[HSE] NiPbH6 [R-3m], +1.2% biaxial strain in the (10-10) plane: volume = 9 Å3/atom
[r²SCAN] Al5RhNi2 [#44]: volume = 13 Å3/atom
[GGA-PBEsol] Ga2Cu3Ag3 [#47]: volume = 14 Å3/atom
[r²SCAN] Al6CuNiAg2 [#38]: volume = 15 Å3/atom
[GGA-PBEsol] Zn4Sc3Si2 [#189]: volume = 16 Å3/atom
[PET-OMat-S (machine-learned potential)] ZrTa2Fe3 [P4/mmm], -1.2% biaxial strain in the (001) plane: volume = 15 Å3/atom
[PET-OMat-S (machine-learned potential)] Ti3Nb2ZrGe2Si [#38], (010) in-plane biaxial strain of +1.2%: volume = 17 Å3/atom
[PET-OMat-S+D3(BJ) (machine-learned potential)] AlIn3P4 [#8]: volume = 24 Å3/atom
[GGA-PBEsol] Cd5Hg2STe6 [Cm]: volume = 33 Å3/atom
[LDA] CuCN2 [#194]: volume = 10 Å3/atom; vs expt.: CuCN2 (Cmcm): volume 10.86 Å³/atom (diffraction)
[GGA-PBEsol] Sn2PdLa [#62]: volume = 24 Å3/atom
[GGA-PBEsol] FeCu3C6N6 [P-31m], -1.5% biaxial strain in the (11-20) plane (remark: doubtful): volume = 16 Å3/atom
[r2SCAN+D3(BJ)] GaInSeTe [#187]: volume = 30 Å3/atom
[MACE-MPA-0 (machine-learned potential)] Cd3Ag2Au4 [#12], (010) in-plane biaxial strain of -1.6%: volume = 19 Å3/atom
[GGA-PBEsol] Ni2Pt3Ir5 [#8], Cm atomic arrangement with 48% mixed pairs: volume = 14 Å3/atom
[SCAN+rVV10] NbMoHf [#156]: volume = 18 Å3/atom